* WMoSe4 (P-6m2): CHGNet 0.3.0+D3(BJ) (machine-learned potential) (remark: without LO-TO splitting) highest-frequency Γ mode without LO–TO splitting 318 1/cm
* HgZn₂SeTe₂ (I-4m2, No. 119): DFT-PBEsol (remark: without LO-TO splitting) highest-frequency Γ mode without LO–TO splitting 191 1/cm
* Ge3Si (P-3m1), +1.6% uniaxial strain along [0001], other dimensions held: PET-OMAD-S (machine-learned potential) (remark: without LO-TO splitting) highest-frequency Γ mode without LO–TO splitting 382 1/cm
* GeSnSe4, sheet, +1.6% biaxial strain in its plane: DFT (LDA) (remark: without LO-TO splitting) highest-frequency Γ mode without LO–TO splitting 280 1/cm
* Ga₄TeSe₃ (P3m1, No. 156), +2.25% uniaxial strain along [11-20], other dimensions held: rVV10 (remark: without LO-TO splitting) highest-frequency Γ mode without LO–TO splitting 275 1/cm
* Si (Ia-3): SCC-DFTB (tight binding) (remark: without LO-TO splitting) highest-frequency Γ mode without LO–TO splitting 468 1/cm [experiment: Si (diamond cubic, Fd-3m): highest zone-centre phonon = 520 cm⁻¹ (single crystal, micro-Raman)]
* BiSb (R3m, No. 160), +1.5% biaxial strain in the (11-20) plane: DFT-PBEsol (remark: without LO-TO splitting) highest-frequency Γ mode without LO–TO splitting 122 1/cm
* InGaN2 (R3m): DFT-PBEsol (remark: without LO-TO splitting) highest-frequency Γ mode without LO–TO splitting 647 1/cm
* B1 VC, +1% biaxial strain in the (001) plane: DFT (r2SCAN) (remark: without LO-TO splitting) highest-frequency Γ mode without LO–TO splitting 547 1/cm
* Li2FeO2 (P-3m1): CHGNet 0.3.0 (machine-learned potential) (remark: without LO-TO splitting) highest-frequency Γ mode without LO–TO splitting 462 1/cm
* Al₄P₂AsSb (R3m, No. 160): DFT (r2SCAN) (remark: without LO-TO splitting) highest-frequency Γ mode without LO–TO splitting 453 1/cm
* spinel In₂CdO₄: DFT-PBEsol (remark: without LO-TO splitting) highest-frequency Γ mode without LO–TO splitting 581 1/cm
* spinel Y₂CdS₄ (Fd-3m, No. 227): DFT-PBEsol (remark: without LO-TO splitting) highest-frequency Γ mode without LO–TO splitting 333 1/cm
* pyrite-type MgTe₂ (Pa-3, No. 205), -0.75% biaxial strain in the (111) plane: DFT-PBE (remark: without LO-TO splitting) highest-frequency Γ mode without LO–TO splitting 217 1/cm
* TiCo (Pm-3m, No. 221), on the lattice of CoFe: EAM (force field) (remark: without LO-TO splitting) highest-frequency Γ mode without LO–TO splitting 389 1/cm
* TiWN2 (R-3m), on the lattice of TiNbN2: DFT-PBE (remark: without LO-TO splitting) highest-frequency Γ mode without LO–TO splitting 525 1/cm
* GaAlSb2 (P3m1): DFT-PBEsol (remark: without LO-TO splitting) highest-frequency Γ mode without LO–TO splitting 323 1/cm
* Ni₂PtFe (F-43m, No. 216): EAM (force field) (remark: without LO-TO splitting) highest-frequency Γ mode without LO–TO splitting 261 1/cm
* La₂Si₂O₇ (P2₁/m, No. 11), +1.5% biaxial strain in the (001) plane: r2SCAN+D3(BJ)-ATM (remark: without LO-TO splitting) highest-frequency Γ mode without LO–TO splitting 1017 1/cm
* Sn₂Cu₃Ag₃ (R3m, No. 160): PET-OMat-S (machine-learned potential) (remark: without LO-TO splitting) highest-frequency Γ mode without LO–TO splitting 158 1/cm
* w-InN, -0.75% biaxial strain in the (11-20) plane: DFT-PBE (remark: without LO-TO splitting) highest-frequency Γ mode without LO–TO splitting 545 1/cm [experiment: InN (F-43m): highest zone-centre phonon = 457 cm⁻¹ (film, Raman scattering)]
* beta-WSi₂: DFT-PBE (remark: without LO-TO splitting) highest-frequency Γ mode without LO–TO splitting 407 1/cm [experiment: WSi2 (I4/mmm): highest zone-centre phonon = 450 cm⁻¹ (film, Raman scattering)]
* ZrHfMg₂Si₂ (P-3m1, No. 164): SevenNet-l3i5 (machine-learned potential) (remark: without LO-TO splitting) highest-frequency Γ mode without LO–TO splitting 326 1/cm
* Hg₅STe₄ (R3m, No. 160): PET-OMat-S (machine-learned potential) (remark: without LO-TO splitting) highest-frequency Γ mode without LO–TO splitting 222 1/cm
* PtBi (P63/mmc), on the lattice of PtSn: DFT-PBEsol (remark: without LO-TO splitting) highest-frequency Γ mode without LO–TO splitting 199 1/cm
* WTa2 (P-3m1): EAM (force field) (remark: without LO-TO splitting) highest-frequency Γ mode without LO–TO splitting 170 1/cm
* Co₆MoTa (P4/mmm, No. 123): EAM (force field) (remark: without LO-TO splitting) highest-frequency Γ mode without LO–TO splitting 290 1/cm
* Hf₂ZnMgO₆ (R3, No. 146): SevenNet-0+D3(BJ) (machine-learned potential) (remark: without LO-TO splitting) highest-frequency Γ mode without LO–TO splitting 647 1/cm
* Sn₃Sb₂Te₆ (C2/m, No. 12): PET-OMAD-S (machine-learned potential) (remark: without LO-TO splitting) highest-frequency Γ mode without LO–TO splitting 123 1/cm
* rock-salt TiC: DFT (r2SCAN) (remark: without LO-TO splitting) highest-frequency Γ mode without LO–TO splitting 514 1/cm
* Mg₂SSe (R3m, No. 160): DFT-PBEsol (remark: without LO-TO splitting) highest-frequency Γ mode without LO–TO splitting 339 1/cm
* Li2TaNbO6 (R-3): SevenNet-0 (machine-learned potential) (remark: without LO-TO splitting) highest-frequency Γ mode without LO–TO splitting 859 1/cm